Simulation summary

NaKSe (P4/nmm) by HSE06 -> theoretical E_gap 3.01 eV
BiLaSrBaO6 (Cm) by HSE06 -> theoretical E_gap 3.59 eV
γ-gallium(II) selenide, under uniaxial strain of +1% in the [11-20] direction by HSE06+D3 -> theoretical E_gap 1.80 eV [experiment: unstrained GaSe (R3m): band gap 2.1 eV (Photoluminescence)]
Zr2Ti2O (P4/mmm), (110) biaxial strain, ε = +1.6% by vdW-DF -> theoretical E_gap 0.00 eV
Co13Ti3 (P-6m2) by PBEsol+DMFT -> theoretical E_gap 0.00 eV
TiCu5 (F-43m) by HISS -> theoretical E_gap 0.00 eV
Ag2GeTe3 (Cmc2_1), (100) biaxial strain, ε = -1.5% by HSE06 -> theoretical E_gap 0.77 eV [experiment: unstrained Ag2GeTe3 (phase not stated): band gap 0.25 eV (thermal gap, transport)]
IrY6O12 (R-3), under uniaxial strain of +3% in the [0001] direction by HSE06 -> theoretical E_gap 2.06 eV
AuAlTe2 (I-42d) by MN12-SX -> theoretical E_gap 1.22 eV
Mn3Pt (Pm-3n), spins 120° order by PBEsol -> theoretical E_gap 0.00 eV [experiment: Mn3Pt (cubic L1_2, Pm-3m): band gap 0 eV (metallic, no gap)]
GaAlSc6N8 (C2) by HSE06 -> theoretical E_gap 1.56 eV
Al2Rb2Se3S (P1), at 1 GPa by HSE06 -> theoretical E_gap 3.90 eV
Pb2HgSr4 (R-3m) by AM05 (remark: doubtful: the gap is so narrow that the bands may be crossed or inverted) -> theoretical E_gap 0.12 eV
K6GaBAs4 (C2) by M08-SO -> theoretical E_gap 2.69 eV
GaSc5Te4 (I4/m), at 2 GPa by PBEsol -> theoretical E_gap 0.00 eV
V5AlC2 (Immm) by HSEsol -> theoretical E_gap 0.00 eV
HfSc6GeN (F-43m) by HSE06 -> theoretical E_gap 0.00 eV
AlGa4In2P7 (R3m) by PBEsol -> theoretical E_gap 1.07 eV
MgCrRh2 (P4/mmm) by PBEsol -> theoretical E_gap 0.00 eV
HgAu2SiSe4 (I-42m) by PBEsol -> theoretical E_gap 0.00 eV
La2InO2 (I4/mmm), -0.8% biaxial strain in the (001) plane by HSEsol -> theoretical E_gap 0.00 eV
α-germanium monotelluride (R3m), sheared by +3% between the [1-100] and [11-20] axes by r2SCAN -> theoretical E_gap 0.31 eV [experiment: unstrained GeTe (R3m): optical gap 0.8 eV (crystalline, approximate absorption edge, probably Burstein-shifted above the true gap)]
Sn3Si2 (R3m), under uniaxial strain of +1.6% in the [11-20] direction by AM05 -> theoretical E_gap 0.00 eV
LaRhTl4Si2 (P4/mmm) by LDA -> theoretical E_gap 0.00 eV